Computed values

Formula & Space group & Case & Theory & V/N [Å³ per atom] & experiment \\
\hline
aluminum phosphide & I-4m2 & - & PBEsol & 20.4 & - \\
In2GaN3 & P-3m1 & - & GFN1-xTB (tight binding) & 13.1 & - \\
lithium cyanamide & I4/mmm & 9 GPa & rSCAN & 10.2 & Li2CN2 (I4/mmm) at ambient pressure: volume = 11.78 Å³/atom (diffraction) \\
half-Heusler NbCoSn & - & - & LDA & 16.6 & volume = 17.53 Å³/atom (diffraction) \\